{"formula": "Ti₂MnPt₂CoAl₂", "sg": "C2, #5", "xc": "DFT-HSE06", "remark": "not the ground state", "net moment [μB per atom]": 0.25}
{"formula": "NiAgPd₂Au₂", "sg": "P3m1, #156", "xc": "PBEsol+SOC", "net moment [μB per atom]": 0.06}
{"formula": "UNiSn₅", "sg": "P4/mmm, #123", "xc": "DFT-PBEsol", "net moment [μB per atom]": 0.33}
{"formula": "Mn₄Ni₅", "sg": "I4/mmm, #139", "case": "+3% biaxial strain parallel to (001), zero out-of-plane strain", "xc": "DFT-PBEsol", "remark": "not the ground state", "net moment [μB per atom]": 1.63}
{"formula": "Mn₂Co₅Pt", "sg": "P4mm, #99", "xc": "WC", "net moment [μB per atom]": 1.91}
{"formula": "Ba₂SrFeO₆", "sg": "I4/m, #87", "xc": "DFT-PBEsol", "net moment [μB per atom]": 0.40}
{"formula": "GdY₃Cu₂O₈", "sg": "Amm2, #38", "case": "-1% uniaxial strain parallel to [010]", "xc": "DFT-PBEsol", "net moment [μB per atom]": 0.50}
{"formula": "Ca₂VO₄", "sg": "I4/mmm, #139", "case": "lattice parameters set to Sr₂VO₄ values", "xc": "MVS", "net moment [μB per atom]": 0.14}
{"formula": "AuCu3-type uranium trialuminide", "case": "+0.75% uniaxial strain parallel to [001]", "xc": "DFT (LDA)", "remark": "not the ground state", "net moment [μB per atom]": 0.51}
{"formula": "Mg₃FeO₄", "sg": "Cmmm, #65", "xc": "DFT (LDA)", "remark": "not the ground state", "net moment [μB per atom]": 0.00}
{"formula": "Pd₄CoIr₇", "sg": "C2, #5", "xc": "DFT (LDA)", "net moment [μB per atom]": 0.19}
{"formula": "MnBPb", "sg": "P2₁/m, #11", "xc": "DFT-PBEsol", "net moment [μB per atom]": 0.74}
{"formula": "Co3Ni", "sg": "P63/mmc", "case": "at 8 GPa", "xc": "MS0", "net moment [μB per atom]": 1.43}
{"formula": "Ag5CoSn2", "sg": "R3m", "xc": "AM05", "net moment [μB per atom]": 0.12}
{"formula": "Mn3Pd4", "sg": "C2/m", "xc": "PBEsol+SOC", "remark": "not the ground state", "net moment [μB per atom]": 1.89}
{"formula": "VFeCoNi", "sg": "Pmmm", "xc": "DFT (LDA)", "net moment [μB per atom]": 0.33}
{"formula": "Fe3Pt2Pd3", "sg": "P-4m2", "case": "on the lattice of Fe3Pt2Ni3", "xc": "WC", "net moment [μB per atom]": 1.24}
{"formula": "CuFeBr₂I₂", "sg": "P1, #1", "case": "+2% equibiaxial strain in (001)", "xc": "DFT-PBEsol", "net moment [μB per atom]": 0.00}
{"formula": "Co₂FeNi₃", "sg": "P4/mmm, #123", "xc": "mBEEF", "net moment [μB per atom]": 1.43}
{"formula": "MnPt₄Zn₃", "sg": "Pmmm, #47", "xc": "BEEF-vdW", "net moment [μB per atom]": 0.57}
{"formula": "NbMn₄Mo₅", "sg": "P4/mmm, #123", "xc": "DFT-PBEsol", "net moment [μB per atom]": 0.38}
{"formula": "GdF3", "sg": "P63/m", "xc": "DFT-HSE06", "net moment [μB per atom]": 1.75, "experimental value": "GdF3 (Pnma): saturation moment per atom 1.75 μB (powder, 2 K, VSM magnetometry)"}
{"formula": "VCrMnGe", "sg": "F-43m, #216", "xc": "DFT (LDA)", "net moment [μB per atom]": 0.00}
{"formula": "MgV₂O₄", "sg": "Fd-3m, #227", "case": "lattice parameters set to MgCo₂O₄ values", "xc": "MGGAC", "net moment [μB per atom]": 0.57}